{"formula": "Bi3O6Y", "sg": "R-3", "case": "lead dopant on a bismuth site (Pb_Bi)", "xc": "r2SCAN, against HSE06's band edges", "donor ionization energy [eV]": 2.46, "deepest defect level measured from the nearest band edge [eV]": 1.04, "defect acceptor level above the valence band edge [eV]": 1.04, "classical capture barrier [eV]": 0.76, "acceptor-related emission peak energy [eV]": 1.71}
{"formula": "Al3Ga5O14Pt", "sg": "P1", "xc": "r2SCAN", "magnetization M [μB/atom]": 0.00}
{"formula": "Sc2IF5", "sg": "Pbam", "xc": "r2SCAN", "calculated E_gap [eV]": 2.70}
{"formula": "Be2GeTe4", "sg": "P-42c", "xc": "r2SCAN+rVV10", "D_calc [g/cm3]": 5.39, "decomposition energy (negative if stable) [meV atom⁻¹]": 43, "cohesive energy [eV/atom]": 3.36, "density of states at the Fermi level [per eV per atom]": 0.07}
{"formula": "Ni3Pd", "sg": "P4/nmm", "xc": "r2SCAN", "largest atomic magnetic moment [μB]": 0.88, "net magnetization [T]": 0.62, "abs((N_↑ − N_↓)/(N_↑ + N_↓)) at E_F [%]": 74, "energy of the lowest non-ferromagnetic order relative to the ferromagnetic state [meV per magnetic atom]": 4, "observed": "Ni0.75Pd0.25 (alloy, Fm-3m): saturation moment per atom = 0.59 μB"}
{"formula": "BeCl12Th4Zr2", "sg": "P-1", "case": "neutral chlorine vacancy (V_Cl), μ_Cl at the Cl-rich limit", "xc": "r2SCAN+rVV10", "formation energy E_f [eV]": 4.65}
{"formula": "LiSe8Sn4", "sg": "R-3m", "xc": "r2SCAN", "E_f [eV/atom]": -0.53}
{"formula": "Ga4Li3MgNO7", "sg": "Cm", "xc": "r2SCAN+rVV10", "atomic volume [Å3/atom]": 8.9}
{"formula": "CuNiO4V", "sg": "P4122", "xc": "r2SCAN+U", "magnetization M [μB/atom]": 0.29}
{"formula": "Cd4MnTeSe4", "sg": "I-4", "xc": "r2SCAN+rVV10, without spin-orbit coupling, averaged at 300 K, over all directions", "average hole effective mass [m0]": 0.73}
{"formula": "IPZn2", "sg": "I-42d", "case": "(102) face", "xc": "r2SCAN", "γ_surf [J/m²]": 0.48}
{"formula": "Ta2Mo2O11", "sg": "R-3m", "xc": "r2SCAN+rVV10", "atomic volume [Å3/atom]": 15.2}
{"formula": "W13InAs2", "sg": "P4/mmm", "xc": "r2SCAN", "atomic volume [Å3/atom]": 16.8}
{"formula": "HfRu2Si2", "sg": "I4/mmm", "case": "(001) face", "xc": "RPBE", "RPBE-calculated hydrogen adsorption energy ΔE_H* [eV]": -0.15}
{"formula": "Ge10Y11", "sg": "I4/mmm", "xc": "r2SCAN", "E_f [eV/atom]": -0.96}
{"formula": "CsPbF3", "sg": "Cmcm", "xc": "HSE06", "calculated minimum direct energy gap [eV]": 5.13, "calculated band gap in the presence of spin-orbit coupling [eV]": 4.32, "D_calc [g/cm3]": 5.43, "decomposition energy (negative if stable) [meV atom⁻¹]": 6, "observed": "CsPbF3 (Pm-3m): density = 6 g/cm³"}
{"formula": "Mg6VO8", "sg": "Fm-3m", "xc": "r2SCAN+U", "remark": "the magnetic order is undecided", "largest atomic magnetic moment [μB]": 0.80, "net magnetization [T]": 0.08, "energy of the lowest non-ferromagnetic order relative to the ferromagnetic state [meV per magnetic atom]": 0.0}
{"formula": "H4LiY", "sg": "Pban", "xc": "G0W0 with the Bethe-Salpeter equation (from r2SCAN)", "remark": "estimated for the indirect exciton, with the direct one at 4.11 eV", "calculated optical energy gap from BSE on top of G0W0 [eV]": 3.71}
{"formula": "Cu3In(BO3)2", "sg": "R-3", "xc": "r2SCAN", "E_f [eV/atom]": -1.53}
{"formula": "CuO3ScSeSr2", "sg": "P4/nmm", "xc": "r2SCAN", "atomic volume [Å3/atom]": 16.3}
{"formula": "GeLi5S2", "sg": "P-3m1", "xc": "r2SCANh", "calculated E_gap [eV]": 1.57}
{"formula": "Au2C2V2W", "sg": "P63/mmc", "xc": "r2SCAN", "bulk modulus B_0 [GPa]": 208}
{"formula": "Be2Ge6STeZr4", "sg": "P4mm", "xc": "r2SCAN", "atomic volume [Å3/atom]": 17.8}
{"formula": "CoNi2Pt6Ti3", "sg": "P4/mmm", "xc": "r2SCAN", "E_f [eV/atom]": -0.80}